Computed values

Crystal  Space group  Case  Functional  Remark  Result  experiment
(100) double perovskite Ba2CaTeO6 surface  -  -  r2SCAN  from the mean of two faces 1.1 eV apart; about 1.4 eV less on a face of like energy  electron affinity χ from a semilocal functional 0.77 eV; semi-local DFT ionization potential (IP) 5.07 eV  -
Ba3Fe3Ge2NbO14  P321  elements: metals  r²SCAN+U  -  lowest E_f (antisite pair) 0.38 eV  -
(110) La6MgCo2 surface  Immm, orthorhombic  no spin  r2SCAN  -  surface energy per unit area 0.71 J m-2  -
(130) ThGe2 surface  Cmmm, orthorhombic  -  r²SCAN+rVV10  -  surface energy per unit area 1.22 J m-2  -
Ba3Bi2O  Cmcm, orthorhombic  -  r²SCAN+rVV10, with faces that a learned potential relaxed and DFT didn't  -  E_f (5 nm NP, from slabs relaxed by MLIP, not DFT) -1.516 eV per atom  -
Ag2CdSiS4  I-42m, tetragonal  -  the study of doping limits (r²SCAN, against HSE06's band edges)  -  CBM energy minus n-type Fermi-level pinning energy 0.88 eV; VBM-referenced Fermi energy at the hole-doping limit 0.31 eV  -
Ta24W7Pt  Fm-3m  -  r2SCAN  -  formation enthalpy -0.09 eV per atom  -
LiPd6Pt  Fm-3m  (111) surface, sites: 1  RPA, on RPBE's structures  -  RPA adsorption energy of O 0.76 eV  -
alpha-SnO  -  -  QSGW with the vertex  -  fundamental gap from vertex-corrected quasiparticle self-consistent GW 1.03 eV; smallest direct gap in vertex-corrected quasiparticle self-consistent GW 3.17 eV  band gap 0.7 eV, smallest direct gap 2.27 eV
MnAlSi  I4mm, tetragonal  -  r2SCAN  -  average volume per atom 11.9 Å³/atom  -
CuHg2BS4  I-4, tetragonal  -  r2SCAN  -  bulk modulus 81 GPa  -
Y5Fe2Te2  Cmcm, orthorhombic  no spin  r2SCAN  -  average volume per atom 26.9 Å³/atom  Y5Fe2Te2 (Cmcm): volume 25.20 Å³/atom (diffraction)